DFT results

Formula; Symmetry; Case; Method; Remark; Result; measured
TiPdNiGa; F4̄3m, #216; -; SCAN; -; "density of states within about 0.2 eV of the Fermi energy 0.764 states/eV per atom; ⟨v_F⟩ 3.090 10⁵ m/s"; -
AlNbO4; Cmmm; -; PBEsol; -; electron band mass 0.84 mₑ; -
BaB₂PbO₆; R3̄, #148; -; MACE-MPA-0 (machine-learned potential); without LO-TO splitting; highest Γ-point phonon frequency 1119 cm^-1; -
ScZrCu₂Ga₂; P6̄m2, #187; -; r2SCAN; -; "density of states within about 0.2 eV of the Fermi energy 0.690 states/eV per atom; orientationally averaged unscreened plasma frequency 3.132 eV; Drude ħω_p (ab-plane component) 2.897 eV; Drude plasma frequency for light polarized along c 3.558 eV; (ρλ)_avg over directions 14.03 10⁻¹⁶ Ω m²; bulk resistivity × MFP, basal plane 17.29 10⁻¹⁶ Ω m²"; -
ordered Sn₀.₁₂₅Ge₀.₆₂₅Si₀.₂₅; Cmm2, #35; ε_biax = +3% in the (001) plane; GFN1-xTB (tight binding); without LO-TO splitting; highest Γ-point phonon frequency 320 cm^-1; -
LaYSeS; R3m, #160; -; LDA; -; mean atomic volume 23.1 A^3/atom; -
Zr₂VZn; P4/mmm, #123; -; rSCAN; doubtful: it includes the strain energy of another functional's geometry; formation enthalpy -0.06 eV/atom; -
TaGa; Cmcm, #63; -; r2SCAN+rVV10; -; "density of states within about 0.2 eV of the Fermi energy 0.207 states/eV per atom; ⟨v_F⟩ 5.402 10⁵ m/s"; -
ordered HgSe₀.₅S₀.₅; C2/m, #12; -; HSE06; -; theoretical E_g 0.76 eV; -
ordered Ti₀.₅Hf₀.₅C; R3̄m, #166; with the lattice vectors of TiVC₂; r2SCAN; -; bulk resistivity at room temperature 7.1 μΩ·cm; -
ordered Sr₀.₂₅Ca₀.₇₅Ge; Cm, #8; -; r2SCAN; -; "ρ_calc 4.024 g cm⁻³; mean NN distance 2.862 angstrom; a-axis length 9.243 angstrom; unit-cell edge length b 8.110 angstrom; lattice constant c 5.955 angstrom; ∠(a, c) of the conventional cell 112.8 degrees"; -
In₄GaAs₄Sb; I4̄m2, #119; (001)-plane biaxial strain: +1.5%, cell clamped out of plane; PBE0; -; theoretical direct gap E_g,dir 0.434 eV; -
Ti3MoAl4; C2/m; -; r2SCAN; -; density of states within about 0.2 eV of the Fermi energy 0.669 states/eV per atom; -
LaPd2Si; R-3m; on the lattice of LaPd2Ga; PBEsol+DMFT; -; "largest paramagnetic-state d-shell local moment at long times 0.021 Bohr magnetons; largest instantaneous d-electron local moment 0.735 Bohr magnetons; quasiparticle mass enhancement 1.015"; -
CaLu₂SnO₆; R3, #146; -; r2SCAN+D3(BJ); -; mean atomic volume 13.3 A^3/atom; -
CaAg₂; Imma, #74; -; PBEsol; -; mean atomic volume 22.3 A^3/atom; volume = 23.05 Å³/atom (diffraction)
HfTaTi2N2; Pm; -; PBEsol+DMFT; -; "largest paramagnetic-state d-shell local moment at long times 0.079 Bohr magnetons; largest instantaneous d-electron local moment 1.523 Bohr magnetons; quasiparticle mass enhancement 1.097"; -
FrInTe₂; P6₃/mmc, #194; -; SCAN; -; harmonic average of the effective mass of holes over crystal directions 0.498 mₑ; -
BaMg₂P₂O₈; P3̄, #147; with the lattice vectors of SrMg₂P₂O₈; DD-r2SCANH; -; theoretical E_g 9.16 eV; -
Cs3RbAuBr3; Amm2; -; r2SCAN+D4; -; mean atomic volume 46.4 A^3/atom; -
Hf₂TiSnSe₈; C2/m, #12; -; rVV10; doubtful: the cell and its end members may not have kept one structure; enthalpy of mixing ΔH_mix from the P3̄m1 end members HfSnSe₄ and HfTiSe₄ 17.93 meV atom⁻¹; -
SrHOI; P6₃mc, #186; under 1.5 GPa pressure; PET-OMat-S (machine-learned potential); -; mean atomic volume 22.2 A^3/atom; -
CuPdAg₄; C2/m, #12; -; HSE06; -; K_0 103 GPa; -
Lu2ZrRh; P4/mmm; -; HSE06; -; formation enthalpy -0.48 eV/atom; -
Hg₂Cd₄SeTe₅; P3m1, #156; -; r2SCAN; -; mean atomic volume 34.2 A^3/atom; -
Ca₂Li₂SeTeF₂; P4mm, #99; -; SevenNet-0 (machine-learned potential); -; K_0 46 GPa; -
ZrSiP₂; Pm, #6; -; HSE06; without LO-TO splitting; highest Γ-point phonon frequency 517 cm^-1; -
RuNiCuGa; F4̄3m, #216; -; rVV10; -; mean atomic volume 13.0 A^3/atom; -
SrNbNiAs₂; I4̄m2, #119; -; PET-OMat-S (machine-learned potential); without LO-TO splitting; highest Γ-point phonon frequency 269 cm^-1; -
MoWFe₆Si₄; I4/mmm, #139; -; HSE06; -; theoretical E_g 0.00 eV; -
RuRh₂Pt; I4/mmm, #139; -; MACE-MPA-0 (machine-learned potential); -; "elastic constant C44 190.2 GPa; Poisson's ratio (Hill) 0.280; speed of sound (longitudinal, polycrystalline) 5.876 km s⁻¹; transverse sound velocity v_t of the polycrystalline aggregate 3.248 km s⁻¹; elastic Debye temperature θ_D 443.2 K"; -
ZrWSe3Te; P3m1; at 4 GPa; rVV10; without LO-TO splitting; highest Γ-point phonon frequency 285 cm^-1; -